Simulation summary

Within r2SCAN+rVV10, trigonal thallium platinum selenide (TlPt₂Se₃) [P3̄m1] is found to have a calculated band gap of 0.25 eV. tetragonal Sc₅As₂Se [P4/nmm] was studied in DFT-r2SCAN, where its calculated band gap equals 0.00 eV. In experiments on SmZnAsO (P4/nmm), the band gap is 1.9 eV (optical). rhombohedral SmZnAsO [R3̄m] was studied in DFT-r2SCAN (remark: 4f levels left out), where its calculated band gap equals 1.09 eV. Ca2Sc8Pt9 [R-3m] (compare: mixture) was studied in BEEF-vdW, where its formation energy in BEEF-vdW equals -1.134 eV per atom, its spread of the formation energy over BEEF-vdW's ensemble equals 0.151 eV per atom, its spread of the energy above the mixture of its competing phases equals 26 meV per atom and its share of the ensemble in which it lies below the mixture of its competing phases equals 28 %. orthorhombic ordered Mg₀.₂Zn₀.₈S [Pmn2₁] was studied in DFT-r2SCAN, where its density equals 3.80 g/cm³, its energy above competing phases equals 44 meV/atom and its cohesive energy equals 3.31 eV/atom. monoclinic sodium scandium bromide (Na₃ScBr₆) [P2₁/c] was studied in DFT-HSE06, where its calculated least direct gap equals 4.61 eV and its calculated band gap with spin-orbit coupling equals 4.44 eV. rhombohedral Zr₃WRe₅ intermetallic [R3̄m] was studied in DFT-r2SCAN, where its shear modulus equals 63 GPa and its Young's modulus equals 174 GPa. Ni5V2O8 [Immm] was studied in r2SCAN+U, where its largest atomic moment equals 1.72 μB, its magnetisation equals 0.48 T and its lead of parallel spins over the best other order equals -64 meV per magnetic atom. The (0001) surface of Sr6Ru5O18 [P3] was studied in DFT-r2SCAN, where its surface energy equals 0.57 J/m². Within DFT-r2SCAN, tetragonal Ba₄Sm₂Cu₅NbO₁₄ [P4/mbm] is found to have a formation energy of -2.38 eV per atom. Within DFT-r2SCAN, Tl8Mo3O20(SeO4) [P1] is found to have a calculated band gap of 0.82 eV. orthorhombic Al₂CmN₃ [Cmc2₁] was studied in DFT-HSE06, where its calculated least direct gap equals 2.36 eV and its calculated band gap with spin-orbit coupling equals 2.25 eV.